Benchmark for jamesonite (Pb4FeSb6S14)

### Static dielectric constant
| source | value | notes |
|---|---|---|
| r²SCAN+rVV10, with PBEsol+U's ε∞ | 45.6 | calculated |
| r²SCAN+D4, with PBEsol+U's ε∞ | 46.4 | calculated |
| lab | 50 | jamesonite, 295 K, at 24 GHz |

### Density
| source | value | notes |
|---|---|---|
| r²SCAN | 5.48 g/cm³ | calculated |
| lab | 5.56 g/cm³ | jamesonite, natural mineral, specific gravity |

### Volume
| source | value | notes |
|---|---|---|
| LDA | 21.86 Å³/atom | calculated |
| r²SCAN | 25.02 Å³/atom | calculated |
| HSEsol | 23.66 Å³/atom | calculated |
| optB86b-vdW | 23.3 Å³/atom | calculated |
| r²SCAN+rVV10 | 24.21 Å³/atom | calculated |
| PBE0 | 25.13 Å³/atom | calculated |
| rev-vdW-DF2 | 23.44 Å³/atom | calculated |
| vdW-DF3-opt2 | 23.26 Å³/atom | calculated |
| HSE06 | 25.12 Å³/atom | calculated |
| MS2 | 23.52 Å³/atom | calculated |
| PBE | 25.28 Å³/atom | calculated |
| rVV10 | 24.51 Å³/atom | calculated |
| r²SCAN0 | 25.08 Å³/atom | calculated |
| PBEsol | 22.56 Å³/atom | calculated |
| lab | 24.14 Å³/atom | diffraction |
| lab | 24.27 Å³/atom | 296 K, diffraction |